CrFe$_{3}$ (C2/m) | GGA-PBE | average volume per atom: 11.0 Å^3/atom
cinnabar-type HgTe (P3$_{1}$21) | GGA-PBEsol | average volume per atom: 27.2 Å^3/atom [experiment: HgTe (F-43m): volume 33.85 Å³/atom (diffraction)]
fcc La (Fm-3m) | GGA-PBE | average volume per atom: 39.1 Å^3/atom [experiment: volume 37.13 Å³/atom (diffraction)]
Pd$_{3}$Zn$_{3}$SnGe (Pm), +3.6% biaxial strain in the (001) plane | PET-OMat-S (machine-learned potential) | average volume per atom: 16.5 Å^3/atom
La$_{2}$ScYO$_{6}$ (P2$_{1}$/c) | GGA-PBE | average volume per atom: 14.6 Å^3/atom
MnP-type NiSi (Pnma), at 10 GPa | GGA-PBEsol | average volume per atom: 11.2 Å^3/atom [experiment: NiSi (Pnma) at ambient pressure: volume 12.09 Å³/atom (diffraction)]
LiNbO$_{2}$ (P6$_{3}$/mmc) | PET-OMat-S (machine-learned potential) | average volume per atom: 9.9 Å^3/atom [experiment: volume 9.66 Å³/atom (diffraction)]
VFeP$_{2}$S$_{6}$ (C2), at 1 GPa | rVV10 | average volume per atom: 19.0 Å^3/atom